Simulation summary

1. CuPt-ordered Ga₀.₅Al₀.₅As (No. 160), -1.5% uniaxial deformation along [0001]: GFN1-xTB (tight binding) V/N 22.7 Å³/atom
2. Mo₃WS₆Se₂ (No. 8), under an applied pressure of 3 GPa: PBE+D3(BJ) (remark: doubtful) effective mass of electrons 0.49 m₀
3. NbTa₂HfO₈ (No. 44), -3% uniaxial deformation along [010]: MACE-MPA-0 (machine-learned potential) elastic strain energy 9.594 meV per atom, σ (uniaxial, tension positive) -7.826 GPa
4. RbAu4Tl6 (P-6m2): PBEsol E_f -0.10 eV atom⁻¹
5. rock-salt barium selenide, +1.2% uniaxial deformation along [111]: PBEsol V/N 35.2 Å³/atom; vs experiment: unstrained BaSe (Fm-3m): volume = 35.94 Å³/atom (diffraction)
6. rock-salt rubidium hydride (No. 225), biaxially strained by -0.75% in the (001) plane: vdW-DF-cx lowest zone-centre optic mode frequency (negative when imaginary) 419.6 cm^-1
7. Mo4S5Se3 (P3m1), -2% biaxial strain in the (0001) plane: rev-vdW-DF2 computed band gap E_g 0.38 eV
8. ZnCaCd₂Mg₂Se₆ (No. 8): PBEsol transverse sound velocity v_t of the polycrystalline aggregate 1.626 km s⁻¹, θ_D^el 181.5 K
9. Mn2PdZn (P4/mmm): PBE (remark: not the ground state) electronic DOS in a window of about ±0.2 eV centered on the Fermi energy 0.610 states/eV per atom, average v_F 4.420 10⁵ m/s, near-E_F spin polarization -39.86 %, maximum local spin moment 3.644 Bohr magnetons
10. Mg3FeSi2O8 (Pmc21), +2.25% uniaxial strain along [010], other dimensions held: r2SCAN effective mass of electrons 2.73 m₀
11. spinel zinc indate, +1.2% uniaxial deformation along [001]: PBE V/N 13.3 Å³/atom
12. ScPb2SbO6 (Imm2): GLLB-SC effective mass of electrons 0.43 m₀
13. Bi₂MnSr (No. 119), +0.75% uniaxial deformation along [110]: PBE maximum local spin moment 4.476 Bohr magnetons; vs experiment: unstrained Bi2MnSr (I4/mmm): ordered moment = 3.75 μB (single crystal, for Mn, 10 K, single-crystal neutron diffraction)
14. fluorite hafnium oxide, under an applied pressure of 3 GPa: PBE+SOC computed lowest direct bandgap 3.811 eV; vs experiment: HfO2 (monoclinic, P21/c) at ambient pressure: smallest direct gap = 5.61 eV (powder, 300 K, diffuse reflectance)
15. PbGeC2 (P-4m2), +2% uniaxial strain along [110], other dimensions held: PBEsol elastic strain energy 3.859 meV per atom, σ (uniaxial, tension positive) 4.294 GPa
16. epsilon-iron monosilicide, biaxially strained by +1% in the (111) plane: GW (G₀W₀@PBE) (remark: doubtful: the step to a band edge, which was taken from another method's bands, may not hold here) computed lowest direct bandgap 0.190 eV; vs experiment: unstrained FeSi (P213): smallest direct gap = 0.08 eV (single crystal, 4.2 K, infrared reflectivity and THz spectroscopy)
17. MgGeO3 (R32), on the lattice of MgSnO3: MACE-MPA-0+D3(BJ) (machine-learned potential) (remark: without LO-TO splitting) ω_max(Γ) 592 cm^-1; vs experiment: unstrained MgGeO3 (R-3): highest zone-centre phonon = 722 cm⁻¹ (powder, Raman and infrared spectroscopy)
18. Sc5GaN6 (P4/mmm): PBE (remark: doubtful: the gap is so narrow that the bands may be crossed or inverted) computed lowest direct bandgap 0.052 eV
19. ruthenium dioxide (No. 205): GFN1-xTB (tight binding) E − E_rutile 88.56 meV per atom
20. Hf₂Al₄C₅ (No. 166): r²SCAN+SOC (remark: doubtful: it includes the strain energy of another functional's geometry) E_f -0.58 eV atom⁻¹
21. WMo2S6 (Cm), +1.5% uniaxial strain along [010], other dimensions held: optB88-vdW elastic strain energy 2.788 meV per atom, σ (uniaxial, tension positive) 3.169 GPa
22. yttrium orthoaluminate (No. 167): PBE (remark: doubtful: the cell is unstable against strain in DFT) elastic stiffness constant C11 250.9 GPa, elastic stiffness constant C12 264.5 GPa, elastic stiffness constant C13 84.75 GPa, elastic stiffness constant C33 348.7 GPa, elastic stiffness constant C44 110.9 GPa
23. ordered Sc₀.₅In₀.₅N (No. 156), biaxially strained by -1% in the (0001) plane: revPBE+D3(BJ)-ATM static dielectric constant κ 12.6
24. Sn₄S₂SeTe (No. 6), under biaxial strain of +1% in the (100) plane, other dimensions fixed: LDA effective mass of electrons 0.22 m₀